Computed values

GeBi2Te4 (I-4m2) was studied in PBE, where its ΔEf equals -0.05 eV/atom. Experimentally, GeBi2Te4 (alloy, R-3m) has a formation enthalpy of -114 kJ/mol (quantitative DTA).

ZrHfSi2O8 (Imm2) was studied in PBEsol, where its ΔEf equals -2.95 eV/atom.

Within PBE+D3(BJ), In3Al3N4Sb2 (P3m1) is found to have a ΔEf of -0.54 eV/atom.

Within LDA, VSn2S6 (P-3m1) (remark: doubtful: it includes the strain energy of another functional's geometry) is found to have a ΔEf of -0.61 eV/atom.

Within PBEsol+D3(BJ), Ga4TeSeS2 (P3m1) is found to have a ΔEf of -0.52 eV/atom.

FeNi (Pm-3m) was studied in MS2 (remark: doubtful: it includes the strain energy of another functional's geometry), where its ΔEf equals 0.10 eV/atom.

SnTi3Te8 (P-4) was studied in SevenNet-0 (machine-learned potential) (remark: doubtful: it relaxed to a cell whose proportions differ from the given one's by over 8%), where its ΔEf equals -0.51 eV/atom.

L12 Pt3Sn (Pm-3m) was studied in PBE, where its ΔEf equals -0.38 eV/atom. Experimentally, it has a formation enthalpy of -200 kJ/mol (give or take 0.022, at 298 K, by direct calorimetry).